Computed values

With DFT-PBEsol, we obtain for YRuIr (Imma) (+3% biaxial strain in the (001) plane) a theoretical band gap of 0.0 eV.

With DFT-PBEsol, we obtain for Pt2CsFr3H4 (Amm2) ((100) biaxial strain, ε = +3%) a theoretical band gap of 1.3 eV.

With DFT-PBEsol, we obtain for In5CuY (P4/mmm) a theoretical band gap of 0.0 eV.

Calculations on In6NP4As (R3) with LC-ωPBE yield a theoretical band gap of 5.1 eV.

Calculations on ScLa4 (R-3m) (at p = 0.5 GPa) with r2SCAN+SOC yield a theoretical band gap of 0.0 eV.

With DFT-HSE06, we obtain for ordered Ge0.7Si0.3 (R3m) a theoretical band gap of 1.0 eV.

Calculations on SrIrPdGa2 (I-4m2) with DFT-HSE06 yield a theoretical band gap of 0.0 eV.

Calculations on zinc-blende SrTe with DFT (LDA) yield a theoretical band gap of 2.5 eV. In experiments on SrTe (Fm-3m), the smallest direct gap is 3.6 eV (optical spectroscopy).

With PBE0, we obtain for chalcopyrite ZnSiP2 (I-42d) (at 2.5 GPa) a theoretical band gap of 2.6 eV. In the lab, ZnSiP2 (chalcopyrite, I-42d) shows a band gap of 2.1 eV (earlier experiments on single crystals).

With DFT (LDA), we obtain for WSSe (P-6m2) (shear strain of +3.6% between the [1-100] and [0001] directions) a theoretical band gap of 0.9 eV. Experiment gives WSSe (P3m1) an optical gap of 1.89 eV (film, 1 layer, 4 K, reflectance contrast and photoluminescence).

With TASK, we obtain for Sr2GeSe4 (Ama2) a theoretical band gap of 2.7 eV. Experimentally, Sr2GeSe4 (Ama2) has a band gap of 2.0 eV (optical).

With DFT (LDA), we obtain for Zn3Mg2Se4Te (R3m) (uniaxial [1-100] strain of -1.2%) a theoretical band gap of 0.3 eV.

Calculations on Si7C (I-42m) with DFT-HSE06 yield a theoretical band gap of 1.0 eV.

Calculations on CaCdSn (P63mc) (on the lattice of SrCdSn) with WC yield a theoretical band gap of 0.0 eV.

With HISS+SOC, we obtain for Hf3TaN (Pm-3m) a theoretical band gap of 0.0 eV.

Calculations on Cu2SrO2 (I41/amd) (uniaxial [001] strain of -1%) with DFT-HSE06 yield a theoretical band gap of 3.2 eV. In the lab, unstrained Cu2SrO2 (tetragonal, I41/amd) shows a band gap of 3.3 eV (direct).